europium zinc hydride (Eu2ZnH6) (P-3m1) | hybrid DFT (HSE06) (remark: doubtful: it includes the strain energy of another functional's geometry) | formation energy per atom -0.40 eV atom⁻¹
Zn3MgS2TeSe (Pm) | DFT (r2SCAN) | hole effective mass m_h* harmonically averaged over directions 0.364 m_e
Ni3InSnS2 (R-3m), +1.5% biaxial strain in the (0001) plane | DFT (PBEsol) | atomic volume 15.9 A^3/atom
Mg2Pt4B (Cmmm), -3% biaxial strain in the (001) plane | DFT (PBEsol) | atomic volume 14.2 A^3/atom
cubic FeBaO3, +2.4% strain applied along the [001] axis | hybrid DFT (HSE06) | magnetic moment 0.80 μB per atom; vs experimental value: unstrained FeBaO3 (cubic perovskite, Pm-3m): saturation moment per atom 0.7 μB (powder, in a saturating field, magnetisation)
Sc-Ag-Hg compound Sc3Ag2Hg (P4/mmm) | HSE12s | atomic volume 20.8 A^3/atom
strontium magnesium tin germanide (SrMg2SnGe) (I4mm) | DFT (PBEsol) (remark: doubtful: the average over energy may be far from the value at the Fermi level itself, and can even change the other way) | DOS within ~0.4 eV of E_F 0.364 states/eV per atom
AGSe (P42/m) | hybrid DFT (HSE06) | photon energy at which the absorption coefficient reaches 10 μm⁻¹ 4.055 eV | reflectivity R(λ = 589 nm) 12.95 % | index of refraction n for 589 nm light 2.124 | optical constant k at λ = 589 nm 0.000 | index of refraction n for 193 nm light 2.210 | optical constant k at λ = 193 nm 1.616; vs experimental value: AgGaSe2 (chalcopyrite, I-42d): refractive index 2.8